Computed values

Within PBEsol, hcp copper in P6₃/mmc is found to have a volume per atom of 11.4 Å^3/atom. Experiment gives Cu (Fm-3m) a volume of 11.81 Å³/atom (diffraction).
EuCu12Zn in Fm-3c was studied in PBE+U, where its formation energy per atom equals -0.05 eV atom⁻¹.